Fe<sub>3</sub>Pt [Pm-3n, cubic], 120° spin structure; PBEsol; computed band gap 0.00 eV
La<sub>4</sub>Cu<sub>4</sub>As<sub>3</sub>P [Imm2, orthorhombic], at 3 GPa; mTASK; computed band gap 0.00 eV
scandium(III) telluride [Fddd, orthorhombic], (100) plane strained biaxially by +1%; HSE06; computed band gap 0.72 eV
silica [Ia-3d, cubic], (111) plane strained biaxially by -0.75%; HSE06; computed band gap 7.43 eV [experimental value: unstrained SiO2 (quartz, P3121): band gap 9.0 eV (approximate)]
AuS [C2/m]; TPSS; computed band gap 0.49 eV
calcium metavanadate [C2/m, monoclinic], ε = -1.5% along [010], all other strain components zero; MS0; computed band gap 3.27 eV
SnC2N2Te2 [P-1]; r2SCAN+rVV10; computed band gap 1.86 eV
Rb<sub>2</sub>AgTlF<sub>6</sub> [C2/m, monoclinic], uniaxial strain ε = -2% along [100]; PBEsol; computed band gap 0.41 eV
HfTaTeSSe<sub>2</sub> [Pm, monoclinic], (001) plane strained biaxially by +2.4%; HSE12; computed band gap 0.00 eV
Sr2BiTaO6 [Fm-3m]; DD-r2SCANH; computed band gap 3.89 eV
NbCrN [P4/nmm, tetragonal], (100) plane strained biaxially by +1.6%; MN12-SX; computed band gap 0.00 eV
C<sub>4</sub>H<sub>12</sub>F<sub>4</sub>O<sub>2</sub>S<sub>2</sub>Sn<sub>2</sub> [P-1, triclinic]; HSE06+D3(BJ); computed band gap 5.10 eV
In<sub>4</sub>Ga<sub>2</sub>P<sub>5</sub>As [P3m1, trigonal], uniaxial strain ε = +4.5% along [1-100]; PBEsol; computed band gap 0.00 eV
valentinite (antimony(III) oxide), uniaxial strain ε = -1.5% along [001]; revTPSS; computed band gap 1.90 eV [experimental value: unstrained Sb2O3 (Pccn): band gap 3.32 eV (powder, UV-Vis diffuse reflectance)]
MoCo<sub>3</sub>Si<sub>5</sub> [P3m1, trigonal]; PBEsol+DMFT; computed band gap 0.00 eV
MgZn<sub>3</sub>Se<sub>2</sub>Te<sub>2</sub> [Cmmm, orthorhombic]; HSE06; computed band gap 0.00 eV
FePt5Zn4 [P4/mmm]; HSE06; computed band gap 0.00 eV
CoTiCl6 [R-3]; PBE0; computed band gap 3.55 eV
BaIrPtO<sub>6</sub> [P312, trigonal], (0001) plane strained biaxially by +0.5%; M06-SX; computed band gap 1.47 eV
SrScNi<sub>2</sub>Ga<sub>2</sub> [P-3m1, trigonal], at the lattice parameters of SrScPt<sub>2</sub>Ga<sub>2</sub>; HSE06; computed band gap 0.00 eV
CH<sub>6</sub>N<sub>4</sub>O<sub>4</sub> [P2<sub>1</sub>/c, monoclinic], at 2 GPa; DD-r2SCANH (remark: doubtful: the step to a band edge, which was taken from another method's bands, may not hold here); computed band gap 5.14 eV
Rb<sub>2</sub>CdPb [Cmcm, orthorhombic]; PBE0; computed band gap 0.85 eV
Zr<sub>3</sub>Ta<sub>3</sub>In<sub>2</sub> [I4mm, tetragonal]; PBEsol; computed band gap 0.00 eV
Ta<sub>3</sub>NbSn<sub>2</sub>S<sub>12</sub> [P1, triclinic]; r²SCAN; computed band gap 0.79 eV